K3Zn2F7 (I4/mmm): theory against experiment

### Volume
| source | value | notes |
|---|---|---|
| r2SCAN+D3(BJ)-ATM | 14.27 Å³/atom | calculated |
| r2SCAN+rVV10 | 14.17 Å³/atom | calculated |
| DFT-PBEsol | 14.46 Å³/atom | calculated |
| optB88-vdW | 14.81 Å³/atom | calculated |
| MS0 | 14.69 Å³/atom | calculated |
| PET-MAD-S 1.6 (machine-learned potential) | 14.39 Å³/atom | calculated |
| DFT (LDA) | 13.61 Å³/atom | calculated |
| DFT-HSE06 | 14.78 Å³/atom | calculated |
| DFT-r2SCAN | 14.41 Å³/atom | calculated |
| DFT-PBE | 15.31 Å³/atom | calculated |
| expt. | 14.54 Å³/atom | diffraction |

### Lattice constant c
| source | value | notes |
|---|---|---|
| DFT-r2SCAN | 21.09 Å | calculated |
| expt. | 21.22 Å | Sr3Ti2O7 type |
| expt. | 21.171 Å | diffraction |

### Lattice constant a
| source | value | notes |
|---|---|---|
| DFT-r2SCAN | 4.05 Å | calculated |
| expt. | 4.063 Å | diffraction |
| expt. | 4.06 Å | Sr3Ti2O7 type |